compound, space group, system, functional, V/N [A^3/atom], expt.
Au2P3, "C2/m, no. 12", at 1.5 GPa, PET-OMat-S (machine-learned potential), 19.0, Au2P3 (C2/m) at ambient pressure: volume = 18.77 Å³/atom (diffraction)
MoWN2, "P3m1, no. 156", -, PET-OMAD-S (machine-learned potential), 9.9, -